{"formula": "NaI", "sg": "Fm-3m", "case": "+1.2% biaxial strain in the (001) plane", "xc": "HSE06@PBE", "calculated bandgap [eV]": 4.6, "measured": "unstrained NaI (Fm-3m): optical gap 5.6 eV (lowest absorption peak)"}
{"formula": "BaCaSn2O6", "sg": "P4/mmm", "xc": "DFT-HSE06", "calculated bandgap [eV]": 2.6}
{"formula": "K2BiSbF12", "sg": "Cmmm", "case": "-1.5% uniaxial strain along [100]", "xc": "DFT-r2SCAN", "calculated bandgap [eV]": 3.6}
{"formula": "AgTaO3 (silver tantalate)", "sg": "R-3c", "xc": "r2SCAN+rVV10", "calculated bandgap [eV]": 2.0}
{"formula": "RuCuAl6", "sg": "P-6m2", "xc": "DFT (LDA)", "calculated bandgap [eV]": 0.0}
{"formula": "tetragonal potassium niobium oxide", "case": "-2.4% biaxial strain parallel to (001), zero out-of-plane strain", "xc": "GW (G0W0@LDA)", "calculated bandgap [eV]": 3.2}
{"formula": "NaBaIn3P4", "sg": "P-43m", "xc": "HSEsol", "remark": "doubtful: the step to a band edge, which was taken from another method's bands, may not hold here", "calculated bandgap [eV]": 0.4}
{"formula": "WC (tungsten carbide)", "sg": "R3m", "xc": "rev-vdW-DF2", "calculated bandgap [eV]": 0.0, "measured": "WC (P-6m2): band gap 0 eV (a metal, no gap)"}
{"formula": "TiO2", "sg": "Fd-3m", "case": "-2.25% biaxial strain in the (110) plane, other dimensions held", "xc": "GLLB-SC", "calculated bandgap [eV]": 6.0, "measured": "unstrained TiO2 (phase not stated): band gap 3.03 eV (0 K, direct)"}
{"formula": "ordered Zr0.5Ti0.5N", "sg": "P3m1", "xc": "DFT (LDA)", "calculated bandgap [eV]": 0.0}
{"formula": "Ge4NF4Cl", "sg": "Cm", "xc": "HSE06@PBE", "calculated bandgap [eV]": 3.6}
{"formula": "BaNCSCl", "sg": "P21/m", "case": "+3% uniaxial deformation along [010], cell otherwise fixed", "xc": "DFT-PBE", "calculated bandgap [eV]": 4.2}
{"formula": "SnWS4", "sg": "P2/m", "case": "pressurized to 4 GPa", "xc": "rev-vdW-DF2", "calculated bandgap [eV]": 0.0}
{"formula": "PbSe (lead(II) selenide)", "case": "two-dimensional crystal, biaxially strained in plane by +1.2%", "xc": "DFT-PBE", "calculated bandgap [eV]": 1.3}
{"formula": "ordered Ga2Se1.5Te1.5", "sg": "C2", "xc": "HSE06@PBE", "calculated bandgap [eV]": 1.2}
{"formula": "1T-HfS2", "sg": "P-3m1", "xc": "HSE03", "calculated bandgap [eV]": 1.4, "measured": "band gap 1.96 eV (indirect)"}